DFT results

SevenNet-l3i5 (machine-learned potential) run on Sn2LaNaO6 in Fm-3m, cubic, at 2.5 GPa finished: volume = 13.3 Å³ per atom
PBEsol run on Sn2PbBaO6 in Amm2, orthorhombic, -4.5% biaxial strain in the (100) plane finished: volume = 13.1 Å³ per atom
LDA run on Li2As3 in C2/m, monoclinic finished: volume = 21.6 Å³ per atom
PET-MAD-S 1.6 (machine-learned potential) run on Mo2Ti4CN in P-3m1, trigonal, at 8 GPa finished: volume = 12.8 Å³ per atom
r2SCAN run on GeIn2S2Te2 in Imm2, orthorhombic finished: volume = 26.2 Å³ per atom
GFN1-xTB (tight binding) run on elemental tin (Sn) in Fd-3m, cubic, at 8 GPa finished: volume = 30.9 Å³ per atom; vs experimental value: Sn (Fd-3m) at ambient pressure: volume = 34.19 Å³/atom (diffraction)
MACE-MPA-0 (machine-learned potential) run on tetragonal barium titanium oxide in P4mm, tetragonal finished: volume = 13.4 Å³ per atom; vs experimental value: volume = 12.81 Å³/atom (298 K, diffraction)
LDA run on TiGe in P63/mmc, hexagonal, started as wurtzite finished: volume = 20.2 Å³ per atom